First-principles data

With r²SCAN+rVV10, we obtain for K2Te [Fm-3m] an average volume per atom of 44.6 Å³ per atom. As measured, it has a volume of 45.15 Å³/atom (diffraction).